First-principles data

According to r2SCAN, CoLa2 (No. 164) has a cell volume per atom of 30.4 Å3/atom.
According to r2SCAN+rVV10, MnRbO2 (No. 122) has a cell volume per atom of 16.1 Å3/atom.
At the r2SCAN level, Ca7Fe2O10 (R-3m) shows a cell volume per atom of 13.2 Å3/atom.
According to PBE, CsMn3Te4 (P2) has a cell volume per atom of 37.8 Å3/atom.
In the lab, AlLi3N2 (Ia-3) shows a volume of 8.87 Å³/atom (diffraction). At the r2SCAN level, AlLi3N2 (No. 72) shows a cell volume per atom of 9.2 Å3/atom.
According to r2SCAN+rVV10, HfNaCsTe3 (No. 15) has a cell volume per atom of 38.2 Å3/atom.
According to PBE, BiMgCs4P (No. 160) has a cell volume per atom of 53.8 Å3/atom.
According to r2SCAN+rVV10, Sc3PS3 (Pm-3m) has a cell volume per atom of 19.9 Å3/atom.
According to r2SCAN, Al3Bi2Na2F17 (No. 12) has a cell volume per atom of 12.6 Å3/atom.
At the r2SCAN level, ZnMn2Ge (No. 139) shows a cell volume per atom of 14.1 Å3/atom.
At the r2SCAN+rVV10 level, Cr2H9N3 (No. 160) shows a cell volume per atom of 9.2 Å3/atom.
At the r2SCAN level, Cs2InBi (P41) shows a cell volume per atom of 49.2 Å3/atom.